{"compound": "CeFePN", "space_group": "P4/nmm", "method": "DFT-r2SCAN", "cell volume per atom [Å³/atom]": 13.8}
{"compound": "TeCl6", "space_group": "R-3", "method": "rev-vdW-DF2", "cell volume per atom [Å³/atom]": 27.2}
{"compound": "BiBO3", "space_group": "Pnma", "method": "DFT-r2SCAN", "cell volume per atom [Å³/atom]": 12.0, "experiment": "BiBO3 (P21/c): volume 13.07 Å³/atom (diffraction)"}
{"compound": "PbBr2", "space_group": "Pnnm", "method": "r²SCAN+rVV10", "cell volume per atom [Å³/atom]": 36.1, "experiment": "PbBr2 (Pnma): volume 30.32 Å³/atom (diffraction)"}
{"compound": "ZnS", "space_group": "P42/mnm", "method": "DFT-HSE06", "cell volume per atom [Å³/atom]": 21.0, "experiment": "ZnS (4-layer polytype, P63mc): volume 19.81 Å³/atom (diffraction)"}
{"compound": "KVBr6", "space_group": "R-3", "method": "r²SCAN+rVV10", "cell volume per atom [Å³/atom]": 28.6}
{"compound": "Zn2NF", "space_group": "I-42d", "method": "r²SCAN+rVV10", "cell volume per atom [Å³/atom]": 13.0}
{"compound": "Ca2HfTiO6", "space_group": "R3", "method": "DFT-r2SCAN", "cell volume per atom [Å³/atom]": 12.2}
{"compound": "CaMgAg", "space_group": "Pnma", "method": "DFT-r2SCAN", "cell volume per atom [Å³/atom]": 24.8}
{"compound": "Cd7In2Te10", "space_group": "C2", "method": "r²SCAN+rVV10", "cell volume per atom [Å³/atom]": 35.0}
{"compound": "cubic AlAs", "method": "DFT-r2SCAN", "cell volume per atom [Å³/atom]": 22.9, "experiment": "volume 22.67 Å³/atom (diffraction)"}
{"compound": "Ca2NiCoN2", "space_group": "Pmmm", "method": "DFT-r2SCAN", "cell volume per atom [Å³/atom]": 14.7}